Simulation summary

formula	symmetry	system	method	mean atomic volume [Å³ per atom]	expt.
ordered Sn0.2Ge0.8S0.6Te0.4	R3m	(0001) plane strained biaxially by +1.6%	r²SCAN	24.9	-
delta′-dititanium nitride	-	under uniaxial strain of -1.2% in the [001] direction	GGA-PBEsol	12.2	unstrained Ti2N (I41/amd): volume = 12.58 Å³/atom (diffraction)
Fe2 Ni3 Pd3	Pmmm	-	r2SCAN+rVV10	12.5	-
C1 F1 I3	Pnma	under 1.5 GPa	rVV10	28.3	-
Co1 Pd1 Ti6	I4/mmm	-	HSE	15.5	-
H6 Ni1 Rb3	Fm-3m	-	GGA-PBEsol	15.7	-
As2 Ga1 In5 Sb4	Pm	under uniaxial strain of +0.5% in the [010] direction	PET-OMAD-S (machine-learned potential)	25.0	-
C18H10S4	P-1	at 8 GPa	rVV10	9.2	-